First-principles data

DFT-HSE06 run on Ni2CuAl in I4/mmm, No. 139, under biaxial strain of +0.5% in the (001) plane finished: theoretical energy gap = 0.00 eV
HSEsol run on AgCuSn in I4mm finished: theoretical energy gap = 0.00 eV
HSE06+D3(BJ) run on 4H-SnS2 finished: theoretical energy gap = 2.17 eV; vs expt.: band gap 2.22 eV (4-layer polytype, optical absorption)
HISS run on Sn3SeS5 in R3, No. 146 finished: theoretical energy gap = 2.42 eV
DFT-HSE06 run on Cd3In in Pm-3m, No. 221 finished: theoretical energy gap = 0.00 eV
rev-vdW-DF2 run on TaMoRu3Pt3 in P-6m2, No. 187 finished: theoretical energy gap = 0.00 eV
DFT-PBEsol run on Mg3CdSTe3 in R3m, No. 160, cell parameters taken from Mg3ZnSTe3 finished: theoretical energy gap = 1.73 eV
revPBE0 run on Hg2Ge2P3As in C2 finished: theoretical energy gap = 1.13 eV